According to DFT (PBEsol), the point defect V_{Ni}× in FeCo2Ni (P3m1, trigonal) (36-atom cell, from the pure elements) has a defect formation enthalpy ΔH_f of 2.04 eV.
According to DFT (PBE), K2Pt4Se3S3 (Cm) has an average nearest-neighbor distance around K (CN = 6) of 3.416 Å.
When bulk Cs2PtI6 (Fm-3m) is measured, the optical gap is 1.3 eV (powder, UV-vis-NIR with integrating sphere). According to DFT (PBE), the (111) face of cesium platinum iodide (Fm-3m, cubic) (6.5 Å film) has a calculated smallest direct gap of 1.068 eV.
At the WC level, the (0001) surface of HfC (P63/mmc) (11.6 Å film) shows an IP of 4.02 eV.
According to r2SCAN meta-GGA, the (010) face of YGaAl2N4 (C2/m, monoclinic) (4.6 Å film) has a surface formation energy of 2.52 J/m².
At the PET-MAD-S 1.6 (machine-learned potential) level, In4GaP2Sb3 (Cm, monoclinic) shows an incompressibility of 51 GPa.
At the r2SCAN meta-GGA level, the point defect Ge_{Sb} (site 1 of 4) in ordered Ga0.25Al0.75Sb (R3m, rhombohedral) (1 in 16) shows an a-axis lattice constant of 4.338 Å, a cell length c of 42.68 Å, an average nearest-neighbor distance at the 4-coordinate dopant site of 2.485 Å and a relative variation of the volume per atom of -1.409 %.
According to HSE06 hybrid DFT, an ultrathin sheet of Hf3S5Se has a calculated maximum bandgap in the neighbourhood of the Fermi energy of 2.042 eV and a calculated ε(lowest unoccupied) − ε(highest occupied) of 2.042 eV.
At the DFT (PBEsol) level, an ultrathin sheet of MnGeCl6 (R3, rhombohedral) (2 layers) shows a maximum local spin moment of 4.270 μB.
According to LAK, the (010) face of Al3NPAs (Imm2, orthorhombic) (7.4 Å film) has an electron affinity χ of 3.72 eV.
At the DFT (PBE) level, the (001) face of Mg2ZnO3 (Immm, orthorhombic) (4.5 Å film) shows an average nearest-neighbor distance ⟨d_NN⟩ of 2.098 Å, a vertical distance between the film's topmost and bottommost nuclei of 3.019 Å and a minimum interatomic distance of 2.056 Å.
At the r²SCAN+D3(BJ) level, an ultrathin sheet of α-platinum dioxide (P-3m1, trigonal) (2 layers) shows an electron affinity χ of 5.46 eV.